{"compound": "YHfP2", "space_group": "C2/m, #12", "method": "BEEF-vdW", "density of states N(E) averaged over approximately E_F ± 0.4 eV [states/eV per atom]": 0.349}
{"compound": "LaYSc2Au4Al4", "space_group": "C2/m, #12", "system": "on the lattice of LaYSc2Au4Ga4", "method": "r2SCAN+SOC", "density of states N(E) averaged over approximately E_F ± 0.4 eV [states/eV per atom]": 0.460}
{"compound": "ZrRh3", "space_group": "R-3m", "method": "r2SCAN+SOC", "density of states N(E) averaged over approximately E_F ± 0.4 eV [states/eV per atom]": 0.839}
{"compound": "Y6PO12", "space_group": "R-3, #148", "method": "GGA-PBEsol", "density of states N(E) averaged over approximately E_F ± 0.4 eV [states/eV per atom]": 0.590, "shear modulus (VRH average) [GPa]": 67.26, "polycrystalline Young's modulus (Hill) [GPa]": 174.5, "C11 [GPa]": 230.6, "C12 [GPa]": 109.7, "C13 [GPa]": 87.96}
{"compound": "Pt8Co2ZnHg", "space_group": "I4/mmm, #139", "method": "r²SCAN", "density of states N(E) averaged over approximately E_F ± 0.4 eV [states/eV per atom]": 0.674, "spin polarization ratio near the Fermi energy [%]": -31.20, "max. atomic spin moment m_s [μB]": 2.252}
{"compound": "Ta3Ir6Cu2Au", "space_group": "Immm, #71", "method": "LDA", "density of states N(E) averaged over approximately E_F ± 0.4 eV [states/eV per atom]": 0.585}
{"compound": "Ta2Nb3V", "space_group": "R-3m, #166", "method": "HSE06", "density of states N(E) averaged over approximately E_F ± 0.4 eV [states/eV per atom]": 0.783, "shear modulus (VRH average) [GPa]": 58.08, "polycrystalline Young's modulus (Hill) [GPa]": 159.0, "maximum zone-centre phonon frequency ω_max of the modelled cell [1/cm]": 352.9, "TaV2–TaNb2 mixing energy (Fd-3m endmembers as reference) [meV atom⁻¹]": 19.73, "Voigt-Reuss-Hill Poisson ratio ν_VRH": 0.368}
{"compound": "Ti2Si2O7", "space_group": "C2/m, #12", "method": "PBEsol+SOC", "density of states N(E) averaged over approximately E_F ± 0.4 eV [states/eV per atom]": 0.466, "max. atomic spin moment m_s [μB]": 0.791, "largest single-atom μ_orb (magnitude) [μB]": 0.010}
{"compound": "In", "space_group": "Cmcm, #63", "method": "r²SCAN", "density of states N(E) averaged over approximately E_F ± 0.4 eV [states/eV per atom]": 0.454, "direction-averaged Drude plasma frequency [eV]": 10.19, "mean ρ_0 × λ over crystal directions [10⁻¹⁶ Ω m²]": 7.429, "observed": "In (I4/mmm): plasma energy 10.9 eV (unrestricted Drude plus two-Lorentz fit)"}
{"compound": "Ta4Nb4CoRu", "space_group": "Cmmm, #65", "method": "vdW-DF-C09", "density of states N(E) averaged over approximately E_F ± 0.4 eV [states/eV per atom]": 0.785, "spin polarization ratio near the Fermi energy [%]": -0.49, "max. atomic spin moment m_s [μB]": 0.362}
{"compound": "magnetite (Fe3O4)", "space_group": "Fd-3m, #227", "system": "at 20 GPa", "method": "PBEsol+SOC", "density of states N(E) averaged over approximately E_F ± 0.4 eV [states/eV per atom]": 0.935, "largest single-atom μ_orb (magnitude) [μB]": 0.078}
{"compound": "FeCoS2", "space_group": "P-4m2, #115", "method": "HSE06+D3(BJ)", "density of states N(E) averaged over approximately E_F ± 0.4 eV [states/eV per atom]": 0.260, "maximum zone-centre phonon frequency ω_max of the modelled cell [1/cm]": 455.4, "FeS–CoS mixing energy (P4/nmm endmembers as reference) [meV atom⁻¹]": -18.29}
{"compound": "Rh5Cd", "space_group": "P4/mmm, #123", "method": "HSE06", "density of states N(E) averaged over approximately E_F ± 0.4 eV [states/eV per atom]": 0.818}
{"compound": "Nb2TiSnS8", "space_group": "P-1, #2", "method": "optB86b-vdW", "density of states N(E) averaged over approximately E_F ± 0.4 eV [states/eV per atom]": 0.433}
{"compound": "La2Ag5PtAl4", "space_group": "Cmmm", "method": "HSE06", "density of states N(E) averaged over approximately E_F ± 0.4 eV [states/eV per atom]": 0.449, "maximum zone-centre phonon frequency ω_max of the modelled cell [1/cm]": 298.4, "LaAg3Al2–LaPt3Al2 mixing energy (P6/mmm endmembers as reference) [meV atom⁻¹]": 11.97}
{"compound": "SrIrZnCd", "space_group": "Cm, #8", "method": "BEEF-vdW", "density of states N(E) averaged over approximately E_F ± 0.4 eV [states/eV per atom]": 0.511, "SrIrZn2–SrIrCd2 mixing energy (R3m endmembers as reference) [meV atom⁻¹]": 62.35}
{"compound": "LuCo", "space_group": "P2_1/m, #11", "method": "GGA-PBEsol", "density of states N(E) averaged over approximately E_F ± 0.4 eV [states/eV per atom]": 1.090, "maximum zone-centre phonon frequency ω_max of the modelled cell [1/cm]": 280.7}
{"compound": "ordered Ba0.5Ca0.5Mg", "space_group": "C2/m, #12", "method": "HSE06", "density of states N(E) averaged over approximately E_F ± 0.4 eV [states/eV per atom]": 0.782}
{"compound": "Rh2PtCu3", "space_group": "Pm, #6", "method": "LDA", "density of states N(E) averaged over approximately E_F ± 0.4 eV [states/eV per atom]": 1.122}
{"compound": "Hf3MoZr2C2N4", "space_group": "Amm2, #38", "method": "HSE06", "density of states N(E) averaged over approximately E_F ± 0.4 eV [states/eV per atom]": 0.186, "max. atomic spin moment m_s [μB]": 1.128}
{"compound": "MoCo5RhGa", "space_group": "Pmmm, #47", "method": "LDA", "density of states N(E) averaged over approximately E_F ± 0.4 eV [states/eV per atom]": 1.344, "max. atomic spin moment m_s [μB]": 0.002}
{"compound": "Pt3Tl", "space_group": "Pm-3m, #221", "method": "GGA-PBEsol", "density of states N(E) averaged over approximately E_F ± 0.4 eV [states/eV per atom]": 0.726, "shear modulus (VRH average) [GPa]": 59.14, "polycrystalline Young's modulus (Hill) [GPa]": 162.6, "maximum zone-centre phonon frequency ω_max of the modelled cell [1/cm]": 172.9, "Voigt-Reuss-Hill Poisson ratio ν_VRH": 0.375, "longitudinal sound velocity v_l (polycrystalline) [km/s]": 3.849}
{"compound": "Hg4SiGe3Te4", "space_group": "P3m1", "system": "-1.5% biaxial strain in the (0001) plane", "method": "GGA-PBEsol", "density of states N(E) averaged over approximately E_F ± 0.4 eV [states/eV per atom]": 0.324, "average in-plane stress (σ_xx + σ_yy)/2 (tensile > 0) [GPa]": -0.801}
{"compound": "Co4Ni4AsP3", "space_group": "I4mm, #107", "system": "at 10 GPa", "method": "r2SCAN-L", "density of states N(E) averaged over approximately E_F ± 0.4 eV [states/eV per atom]": 0.361}